Computed values

| Crystal | Space group | Case | Method | Remark | Calculated band gap [eV] | lab value |
|---|---|---|---|---|---|---|
| Cr2MoO9 | P4/mmm | at 10 GPa | PBEsol | - | 0.00 | - |
| Ba3RhMn2O9 | R3m | - | PBE | - | 0.00 | - |
| In4AlAs5 | I-4m2 | -2.4% uniaxial strain along [100] | r2SCAN | - | 0.40 | - |
| LiAg3I4 | C2/m | - | HSE06 | - | 2.34 | - |
| In5GaAl2N8 | Cm | -2.4% biaxial strain in the (001) plane | HSE06@PBE | - | 1.59 | - |
| Dion–Jacobson layered perovskite CsLaNb2O7 | - | - | PBE | - | 1.58 | - |
| MgSc2C2 | P-6m2 | +0.5% biaxial strain in the (0001) plane | PBE | doubtful: the gap is so narrow that the bands may be crossed or inverted | 0.11 | - |
| PbCdSSe | Amm2 | - | rev-vdW-DF2 | - | 0.00 | - |
| 2H-tin disulfide | - | -0.8% biaxial strain in the (0001) plane | GW (G₀W₀@PBE) | - | 2.19 | unstrained SnS2 (hexagonal, P-3m1): band gap = 2.3 eV |
| cubic LAO | Pm-3m | +2% biaxial strain in the (111) plane, other dimensions held | r2SCAN | - | 3.89 | unstrained LaAlO3 (R-3c): band gap = 5.6 eV (single crystal, optical measurement) |
| cubic cesium lead bromide | Pm-3m | - | revPBE | - | 1.87 | - |
| stannite Cu2CdSnSe4 | I-42m | - | PBE+D3(BJ) | - | 0.00 | band gap = 0.94 eV (stannite, 300 K, direct, average or recommended value) |